{"formula": "cubic NbC", "experimental value": "a = 4.462 Å (cubic, X-ray diffraction), density = 7.82 g/cm³ (cubic, 298 K)", "xc": "DFT (PBEsol)", "a-axis lattice constant [Å]": 4.448, "ρ_calc [g/cm3]": 7.918, "mean nearest-neighbor separation [Å]": 2.224, "shortest C–neighbor distance in the first coordination shell [Å]": 2.224, "longest C–neighbour distance in the first coordination sphere [Å]": 2.224}
{"formula": "MgZnO2", "sg": "P3m1", "case": "+1% biaxial strain in the (0001) plane", "xc": "DFT (PBEsol)", "a-axis lattice constant [Å]": 3.298, "c [Å]": 5.058, "ρ_calc [g/cm3]": 4.241, "mean nearest-neighbor separation [Å]": 1.978, "shortest Zn–neighbor distance in the first coordination shell [Å]": 1.983, "longest Zn–neighbour distance in the first coordination sphere [Å]": 1.987}
{"formula": "GaBPSb", "sg": "P3m1", "case": "[0001] axis strained uniaxially by -4.5%", "xc": "DFT (PBEsol)", "a-axis lattice constant [Å]": 3.761, "c [Å]": 5.981, "ρ_calc [g/cm3]": 5.287, "mean nearest-neighbor separation [Å]": 2.123, "shortest B–neighbor distance in the first coordination shell [Å]": 1.947, "longest B–neighbour distance in the first coordination sphere [Å]": 1.947}
{"formula": "Pt2Si", "sg": "I4/mmm", "experimental value": "a = 3.93, c = 5.91 Å (tetragonal), density = 15.196 g/cm³ (α, ZrH2 type, at 34 at.% Si, X-ray density)", "xc": "DFT (PBEsol)", "a-axis lattice constant [Å]": 3.930, "c [Å]": 5.940, "ρ_calc [g/cm3]": 15.14, "mean nearest-neighbor separation [Å]": 2.463, "shortest Pt–neighbor distance in the first coordination shell [Å]": 2.463, "longest Pt–neighbour distance in the first coordination sphere [Å]": 2.970}
{"formula": "Cd2STe", "sg": "P3m1", "xc": "DFT (PBEsol)", "a-axis lattice constant [Å]": 4.351, "c [Å]": 7.147, "ρ_calc [g/cm3]": 5.448, "mean nearest-neighbor separation [Å]": 2.600}
{"formula": "rock-salt MgS", "sg": "Fm-3m", "experimental value": "a = 5.22 Å (rock-salt (NaCl type)), density = 2.68 g/cm³ (cubic, 298 K)", "xc": "DFT (PBEsol)", "a-axis lattice constant [Å]": 5.178, "ρ_calc [g/cm3]": 2.696, "mean nearest-neighbor separation [Å]": 2.589, "shortest Mg–neighbor distance in the first coordination shell [Å]": 2.589, "longest Mg–neighbour distance in the first coordination sphere [Å]": 2.589}
{"formula": "purple plague (AuAl2)", "sg": "Fm-3m", "experimental value": "a = 5.997 Å (293 K, specimen composition Al1.95Au, X-ray diffraction), density = 7.71 g/cm³ (fcc, X-ray density from lattice constant)", "xc": "DFT (PBEsol)", "a-axis lattice constant [Å]": 6.003, "ρ_calc [g/cm3]": 7.704, "mean nearest-neighbor separation [Å]": 2.599, "shortest Au–neighbor distance in the first coordination shell [Å]": 2.599, "longest Au–neighbour distance in the first coordination sphere [Å]": 2.599}
{"formula": "Al", "sg": "Fm-3m", "case": "at 5 GPa", "experimental value": "Al (Fm-3m) at ambient pressure: a = 4.05 Å; Al (cubic, Fm-3m) at ambient pressure: density = 2.7 g/cm³ (293 K)", "xc": "DFT (PBEsol)", "a-axis lattice constant [Å]": 3.942, "ρ_calc [g/cm3]": 2.925, "mean nearest-neighbor separation [Å]": 2.788, "shortest Al–neighbor distance in the first coordination shell [Å]": 2.788, "longest Al–neighbour distance in the first coordination sphere [Å]": 2.788, "relative volume variation [%]": -5.203}
{"formula": "RhCu intermetallic", "sg": "P3m1", "xc": "DFT (PBEsol)", "a-axis lattice constant [Å]": 2.632, "c [Å]": 8.425, "ρ_calc [g/cm3]": 10.94, "mean nearest-neighbor separation [Å]": 2.561}
{"formula": "anti-NiAs-type NbN", "case": "4 GPa", "experimental value": "NbN (NaCl type, Fm-3m) at ambient pressure: density = 8.4 g/cm³; NbN (δ', anti-NiAs type, P63/mmc) at ambient pressure: a = 2.968, c = 5.535 Å (nominal formula, NbNx)", "xc": "DFT (PBEsol)", "a-axis lattice constant [Å]": 2.948, "c [Å]": 5.486, "ρ_calc [g/cm3]": 8.603, "mean nearest-neighbor separation [Å]": 2.186, "shortest Nb–neighbor distance in the first coordination shell [Å]": 2.186, "longest Nb–neighbour distance in the first coordination sphere [Å]": 2.186}
{"formula": "zirconium titanium niobium nitride (ZrTiNb2N4)", "sg": "I-4m2", "xc": "DFT (r2SCAN)", "a-axis lattice constant [Å]": 4.424, "c [Å]": 8.819, "ρ_calc [g/cm3]": 7.331, "mean nearest-neighbor separation [Å]": 2.181}
{"formula": "MgCN2", "sg": "R-3m", "case": "biaxially strained by +2.4% in the (0001) plane", "experimental value": "unstrained MgCN2 (R-3m): a = 3.273, c = 14.128 Å (powder X-ray diffraction)", "xc": "DFT (r2SCAN)", "a-axis lattice constant [Å]": 3.334, "c [Å]": 14.03, "ρ_calc [g/cm3]": 2.374, "mean nearest-neighbor separation [Å]": 1.476, "shortest N–neighbor distance in the first coordination shell [Å]": 1.228, "longest N–neighbour distance in the first coordination sphere [Å]": 1.228}
{"formula": "iron arsenide (FeAs2)", "sg": "Pnnm", "experimental value": "a = 5.301, b = 5.986, c = 2.882 Å (powder, on the paper's own axes), density = 7.4 g/cm³ (loellingite)", "xc": "DFT (PBEsol)", "a-axis lattice constant [Å]": 5.251, "unit-cell edge length b [Å]": 5.912, "c [Å]": 2.842, "ρ_calc [g/cm3]": 7.743, "mean nearest-neighbor separation [Å]": 2.328, "shortest Fe–neighbor distance in the first coordination shell [Å]": 2.328}
{"formula": "magnesium zinc oxide (Mg3ZnO4)", "sg": "Pm-3m", "xc": "DFT (PBEsol)", "a-axis lattice constant [Å]": 4.230, "ρ_calc [g/cm3]": 4.439, "mean nearest-neighbor separation [Å]": 2.115, "shortest O–neighbor distance in the first coordination shell [Å]": 2.115, "longest O–neighbour distance in the first coordination sphere [Å]": 2.115}
{"formula": "rutile MgF2", "experimental value": "a = 4.623, c = 3.052 Å (tetragonal, 298 K), density = 3.177 g/cm³ (tetragonal, single crystal, 298 K)", "xc": "DFT (PBEsol)", "a-axis lattice constant [Å]": 4.625, "c [Å]": 3.055, "ρ_calc [g/cm3]": 3.166, "mean nearest-neighbor separation [Å]": 1.984}
{"formula": "B2AsSb", "sg": "P-4m2", "xc": "DFT (PBEsol)", "a-axis lattice constant [Å]": 3.530, "c [Å]": 5.013, "ρ_calc [g/cm3]": 5.805, "mean nearest-neighbor separation [Å]": 2.137}
{"formula": "CaMg2Bi2 intermetallic", "sg": "P-3m1", "experimental value": "a = 4.733, c = 7.678 Å (CaAl2Si2 type, trigonal, 300 K, neutron powder diffraction), density = 5.8 g/cm³ (Al2CaSi2 type, direct density measurement)", "xc": "DFT (PBEsol)", "a-axis lattice constant [Å]": 4.733, "c [Å]": 7.600, "ρ_calc [g/cm3]": 5.707, "mean nearest-neighbor separation [Å]": 2.987}
{"formula": "InAlNSb", "sg": "R3m", "xc": "DFT (r2SCAN)", "a-axis lattice constant [Å]": 3.911, "c [Å]": 19.56, "ρ_calc [g/cm3]": 5.337, "mean nearest-neighbor separation [Å]": 2.156}
{"formula": "3C-SiC", "sg": "F-43m", "case": "10 GPa", "experimental value": "SiC (β, cubic, F-43m) at ambient pressure: a = 4.36 Å (300 K), density = 3.21 g/cm³ (theoretical)", "xc": "DFT (PBEsol)", "a-axis lattice constant [Å]": 4.296, "ρ_calc [g/cm3]": 3.358, "mean nearest-neighbor separation [Å]": 1.860, "shortest Si–neighbor distance in the first coordination shell [Å]": 1.860, "longest Si–neighbour distance in the first coordination sphere [Å]": 1.860, "relative volume variation [%]": -4.089}
{"formula": "indium aluminum antimonide (InAlSb2)", "sg": "P-4m2", "case": "biaxially strained by -0.75% in the (001) plane", "xc": "DFT (PBEsol)", "a-axis lattice constant [Å]": 4.453, "c [Å]": 6.374, "ρ_calc [g/cm3]": 5.062, "mean nearest-neighbor separation [Å]": 2.710, "shortest In–neighbor distance in the first coordination shell [Å]": 2.799, "longest In–neighbour distance in the first coordination sphere [Å]": 2.799}
{"formula": "hexagonal diamond Si", "sg": "P63/mmc", "case": "+1% uniaxial strain along [11-20]", "experimental value": "unstrained Si (phase not stated): density = 2.33 g/cm³ (77 K); unstrained Si (δ, hP4, P63/mmc): a = 3.8, c = 6.28 Å (metastable, decompressed from β-Si)", "xc": "DFT (r2SCAN)", "a-axis lattice constant [Å]": 3.832, "c [Å]": 6.329, "ρ_calc [g/cm3]": 2.304, "mean nearest-neighbor separation [Å]": 2.351, "shortest Si–neighbor distance in the first coordination shell [Å]": 2.351, "longest Si–neighbour distance in the first coordination sphere [Å]": 2.370}
{"formula": "rosiaite-type PbSb2O6", "experimental value": "a = 5.301, c = 5.379 Å (diffraction)", "xc": "DFT (PBEsol)", "a-axis lattice constant [Å]": 5.334, "c [Å]": 5.366, "ρ_calc [g/cm3]": 6.866, "mean nearest-neighbor separation [Å]": 2.070, "shortest O–neighbor distance in the first coordination shell [Å]": 2.010, "longest O–neighbour distance in the first coordination sphere [Å]": 2.010}
{"formula": "rock-salt CaO", "case": "10 GPa", "experimental value": "CaO (NaCl type, Fm-3m) at ambient pressure: a = 4.812 Å; CaO (lime, cubic, Fm-3m) at ambient pressure: density = 3.3 g/cm³", "xc": "DFT (PBEsol)", "a-axis lattice constant [Å]": 4.653, "ρ_calc [g/cm3]": 3.698, "mean nearest-neighbor separation [Å]": 2.326, "shortest O–neighbor distance in the first coordination shell [Å]": 2.326, "longest O–neighbour distance in the first coordination sphere [Å]": 2.326, "relative volume variation [%]": -7.089}
{"formula": "ZnTe", "sg": "F-43m", "case": "+1% uniaxial strain along [111]", "experimental value": "unstrained ZnTe (F-43m): a = 6.101 Å (powder, X-ray diffraction); unstrained ZnTe (cubic, F-43m): density = 5.51 g/cm³ (298 K)", "xc": "DFT (PBEsol)", "a-axis lattice constant [Å]": 6.077, "ρ_calc [g/cm3]": 5.712, "mean nearest-neighbor separation [Å]": 2.629, "shortest Te–neighbor distance in the first coordination shell [Å]": 2.629, "longest Te–neighbour distance in the first coordination sphere [Å]": 2.638}